Calculated properties

formula, space group, case, functional, result, expt.
zincblende Si₀.₅Ge₀.₅, -, -, r²SCAN, ΔH_f 0.02 eV/atom, -
Ba3SrTa2O9, P-3m1, -4.5% biaxial strain in the (0001) plane, DFT-LDA, lattice parameter a 5.609 angstrom; lattice constant c 7.979 angstrom; ρ_calc 7.681 g/cc; ⟨d_NN⟩ 2.138 angstrom; shortest bond length from O to its first coordination sphere 1.886 angstrom; distance from oxygen to the furthest atom in its first coordination sphere 2.073 angstrom, "unstrained Ba3SrTa2O9 (P-3m1): a = 5.95, c = 7.47 Å (powder)"
ordered Sc₀.₇₅Ga₀.₂₅N, Cmmm, -, PBE0, calculated minimum direct band gap 2.213 eV, -
YInAlGaO₆, R3, "(0001) in-plane biaxial strain of +1%, no out-of-plane cell relaxation", r²SCAN, ⟨d_NN⟩ 1.979 angstrom; shortest bond length from In to its first coordination sphere 2.151 angstrom; distance from indium to the furthest atom in its first coordination sphere 2.286 angstrom, -
TaAl₃, Cmmm, -, LAK, atomic volume 16.4 Å3/atom, "TaAl3 (I4/mmm): volume = 15.75 Å³/atom (293 K, diffraction)"
ordered Sn₀.₂₅Si₀.₂₅Ge₀.₅, P3m1, -2% isotropic strain within the (0001) plane, GGA-PBE, lattice parameter a 4.075 angstrom; lattice constant c 6.951 angstrom; ρ_calc 4.851 g/cc; ⟨d_NN⟩ 2.507 angstrom; shortest bond length from Si to its first coordination sphere 2.475 angstrom; distance from silicon to the furthest atom in its first coordination sphere 2.624 angstrom, -
Bi₄Sb₂Te₉, C2/m, -, HSE06@PBE, calculated bandgap energy 0.39 eV, -
zircon-type ZrSiO₄, -, -1.5% isotropic strain within the (001) plane, GGA-PBEsol, lattice parameter a 6.519 angstrom; lattice constant c 6.049 angstrom; ρ_calc 4.737 g/cc; ⟨d_NN⟩ 1.705 angstrom; shortest bond length from O to its first coordination sphere 1.628 angstrom; distance from oxygen to the furthest atom in its first coordination sphere 1.628 angstrom, "unstrained ZrSiO4 (zircon, I41/amd): a = 6.604, c = 6.006 Å (natural, annealed 1 h at 1100 C in borate flux, X-ray powder diffraction), density = 4.65 g/cm³"
YScAlN3, P3m1, -, GGA-PBE, calculated minimum direct band gap 1.519 eV, -
KMgSb, P4/nmm, -, GGA-PBE, atomic volume 32.5 Å3/atom, volume = 31.65 Å³/atom (diffraction)
Pt₇NiGe₂Si₆, Pm, "uniaxial [100] strain of +1.6%, laterally clamped", SevenNet-0 (machine-learned potential), elastic strain energy 2.320 meV per atom; σ_uniaxial (tensile > 0) 2.963 GPa, -
K3NaCr2O8, P-3m1, -, GGA-PBE, lattice parameter a 5.950 angstrom; lattice constant c 7.625 angstrom; ρ_calc 2.644 g/cc; ⟨d_NN⟩ 1.941 angstrom, "a = 5.857, c = 7.521 Å (X-ray diffraction), density = 2.767 g/cm³ (hexagonal)"
ScAl3O6, Cm, +0.5% biaxial strain in the (100) plane, GGA-PBE, directionally averaged hole effective mass (harmonic mean) 2.507 mₑ; elastic strain energy 0.400 meV per atom; average in-plane stress (tensile positive) 1.552 GPa, -
MnFeCo3Ni3, P-4m2, +3.6% biaxial strain in the (001) plane, PET-OMat-S (machine-learned potential), elastic strain energy 12.23 meV per atom; average in-plane stress (tensile positive) 4.702 GPa, -
NiAs₂, C2/c, -, DFT-LDA, ΔH_f -0.17 eV/atom, -
AsF₅, I4/m, -1.6% isotropic strain within the (001) plane, PBE+D3(BJ), calculated bandgap energy 3.67 eV, -
Al₃P₂As, P3m1, -, SevenNet-0 (machine-learned potential), elastic tensor component C44 30.77 GPa; VRH Poisson's ratio 0.316; empirical Vickers hardness estimate 5.289 GPa; longitudinal sound speed in the polycrystalline material 6.832 km s⁻¹; v_t (polycrystal) 3.546 km s⁻¹; Debye temperature from elastic wave velocities 424.0 K, -
Si4Ge3C, P-43m, -, GGA-PBE, atomic volume 18.4 Å3/atom, -
ZrPt₂Se₆, P3̄m1, -, PBE+D3(BJ), atomic volume 21.4 Å3/atom, -
Sr₂HgB₂O₆, R3̄m, -2% isotropic strain within the (0001) plane, GGA-PBE, atomic volume 13.2 Å3/atom, -
BaSnO₂, P4mm, using the PbSnO₂ cell parameters, HSE06@PBE, calculated bandgap energy 1.87 eV, -
ScGa2AlN4, P3m1, "+3.6% biaxial strain in the (0001) plane, other dimensions held", GGA-PBE, directionally averaged hole effective mass (harmonic mean) 2.248 mₑ; elastic strain energy 35.29 meV per atom; average in-plane stress (tensile positive) 12.03 GPa, -
wurtzite ZnSe, P6₃mc, -, MACE-MPA-0 (machine-learned potential), atomic volume 23.8 Å3/atom, volume = 22.39 Å³/atom (diffraction)
Y₂C₂N₄O, C2/c, -, MACE-MPA-0 (machine-learned potential), K_0 134 GPa, -
PbO, -, "sheet, biaxial in-plane strain ε = +0.5%", MACE-MPA-0 (machine-learned potential), elastic strain energy 0.321 meV per atom; avg. in-plane σ_2D (tension > 0) 0.243 N/m, -
ordered InSe₀.₇₅S₀.₂₅, -, sheet, r²SCAN, electron effective mass 0.21 mₑ, -
LiCuFBr, R3m, -, PBE0, calculated minimum direct band gap 3.075 eV, -
CuRh₂O₄, Fd3̄m, "uniaxial [110] strain of +1.5%, laterally clamped", GGA-PBEsol, ⟨d_NN⟩ 2.020 angstrom; shortest bond length from Rh to its first coordination sphere 2.036 angstrom; distance from rhodium to the furthest atom in its first coordination sphere 2.038 angstrom, -
Ba₂ZrTiO₆, Fm3̄m, -, GGA-PBE, ΔH_f -3.17 eV/atom, -
NbNiAl₂, I4̄m2, under uniaxial strain of +2% in the [100] direction, WC, "near-Fermi-level density of states (DOS, window half-width ≈ 0.2 eV) 0.863 states/eV per atom; average v_F 2.871 10⁵ m/s", -
GaAlB2N4, P3m1, "+1.5% biaxial strain in the (0001) plane, other dimensions held", GGA-PBEsol, directionally averaged hole effective mass (harmonic mean) 1.053 mₑ; elastic strain energy 6.579 meV per atom; average in-plane stress (tensile positive) 8.428 GPa, -
ordered Hf₀.₂₅Zr₀.₇₅O₂, Amm2, -3% isotropic strain within the (001) plane, GGA-PBE, elastic strain energy 37.73 meV per atom; average in-plane stress (tensile positive) -17.93 GPa, -